Calculated properties

Experimentally, PtSb2 (Pa-3) has a Debye temperature of 325 K (single crystal, 300 K, calorimetric, approximate, heat capacity). According to PBE0, geversite (PtSb2) has a Debye characteristic temperature of 321 K. In the lab, BaS (Fm-3m) shows a static permittivity of 11.3. According to PBE+D3, NaCl-type BaS has a static dielectric constant κ of 14.3. In experiments on CuS (P63/mmc), the volume is 16.96 Å³/atom (295 K, diffraction). At the revPBE level, covellite CuS (No. 194) shows a cell volume per atom of 17.7 Å³/atom. In experiments on Cu2ZnSiS4 (Pmn21), a = 7.437, b = 6.4, c = 6.139 Å (single crystal, 296 K, single-crystal X-ray diffraction, on the paper's own axes). At the vdW-DF2 level, wurtzite-stannite Cu2ZnSiS4 shows a length of lattice vector a of 7.569 Å, a lattice constant b of 6.670 Å and a c of 6.343 Å. In experiments on FeS2 (Pa-3), the refractive index is 2.6 (at 550 nm). At the PBEsol level, pyrite FeS2 (Pa-3) (remark: of the electrons alone, at long wavelengths) shows a refractive index n of 4.52 and an optical anisotropy Δn of 0.000. As measured, CaSiN2 (Pbca) has an optical gap of 4.16 eV (orthorhombic, powder, diffuse reflection spectrum). At the SCAN level, alpha-CaSiN2 shows a calculated Eg of 4.01 eV. Measurements on Li2S (Fm-3m) find a = 5.708 Å (antifluorite). At the HSEsol level, cubic Li2S shows a length of lattice vector a of 5.641 Å. At the AM05 level, monoclinic MnB4 (No. 14) shows an orientation-averaged shear modulus G of 252 GPa, a Young's modulus (isotropic average) of 588 GPa, an isotropic Poisson's ratio of 0.166, an elastic tensor component C11 of 556 GPa, an elastic tensor component C12 of 96.0 GPa and an elastic tensor component C13 of 115 GPa. As measured, VIr (Cmmm) has a = 5.791, b = 6.756, c = 2.796 Å (diffraction, on the paper's own axes). According to AM05, alpha-VIr has a length of lattice vector a of 5.757 Å, a lattice constant b of 6.655 Å and a c of 2.774 Å. At the r2SCAN level, orthorhombic TiOCl (No. 59) (remark: in its own antiferromagnetic order) shows a magnetic moment per atom of 0.00 μB per atom. Experiment gives Ga2Se3 (Cc) a volume of 24.56 Å³/atom (diffraction). According to B3LYP, monoclinic Ga2Se3 has a cell volume per atom of 27.2 Å³/atom. According to HSE06+D3, stibnite Sb2S3 (remark: without LO-TO splitting) has a maximum zone-center phonon frequency (no LO-TO splitting) of 357 cm^-1. Experiment gives CoTa2O6 (P42/mnm) a = 4.734, c = 9.171 Å (300 K, powder X-ray diffraction). At the r²SCAN+D4 level, tetragonal CoTa2O6 (No. 136) shows a length of lattice vector a of 4.738 Å and a c of 9.110 Å. At the RPBE level, CaMgSiO4 olivine shows an elastic tensor component C33 of 194 GPa, an elastic tensor component C44 of 51.3 GPa and an elastic tensor component C66 of 45.7 GPa. According to r²SCAN+D4, α-NiS (remark: in its own antiferromagnetic order) has a magnetic moment per atom of 0.00 μB per atom. At the AM05 level, orthorhombic Cd4P2I3 (No. 61) shows a formation energy of -0.31 eV/atom. In experiments on Hf (P63/mmc), a = 3.19 Å (hexagonal). According to BEEF-vdW, hcp Hf (No. 194) has a length of lattice vector a of 3.202 Å and a c of 5.067 Å. Experimentally, Sr4V2O4(Se2O5)(SeO3)4 (Fdd2) has a band gap of 2.66 eV (powder, UV-vis diffuse reflectance). At the B3LYP level, orthorhombic Sr4V2O4(Se2O5)(SeO3)4 (No. 43) shows a calculated Eg of 4.46 eV. At the r²SCANh level, cubic GdRh (No. 221) shows a μ_spin(Gd) of 7.15 μ_B and a μ_spin(Rh) of 0.59 μ_B. Measurements on NbC (Fm-3m) find a volume of 11.16 Å³/atom (diffraction). At the PET-MAD (a learned potential that was trained on r²SCAN), at its own relaxed structure and not DFT's level, cubic NbC shows a cell volume per atom of 11.4 Å³/atom. In experiments on Ba(N3)2 (P21/m), a = 5.448, b = 4.399, c = 9.613 Å (single crystal, single-crystal X-ray diffraction, on the paper's own axes). According to PBE+D3, monoclinic Ba(N3)2 (No. 11) has a length of lattice vector a of 5.473 Å, a lattice constant b of 4.367 Å, a c of 9.699 Å and an interaxial angle β of 99.37 °. When RbTiO(AsO4) (Pna21) is measured, the refractive index is 1.9185 (single crystal, at 632.8 nm, greatest principal value, 293 K) and the size of the birefringence is 0.0782 (at 1064 nm). At the r²SCAN+D3 level, RTA (RbTiO(AsO4)) (remark: of the electrons alone, at long wavelengths) shows a refractive index n of 1.90 and an optical anisotropy Δn of 0.112. At the MS2 level, LaPdBi (F-43m) shows an elastic tensor component C33 of 143 GPa, an elastic tensor component C44 of 32.0 GPa and an elastic tensor component C66 of 32.0 GPa. As measured, SmAlO3 (Pnma) has a = 5.29, b = 7.474, c = 5.291 Å (diffraction, on the paper's own axes). At the MS2 level, orthorhombic SmAlO3 shows a length of lattice vector a of 5.275 Å, a lattice constant b of 7.455 Å and a c of 5.265 Å.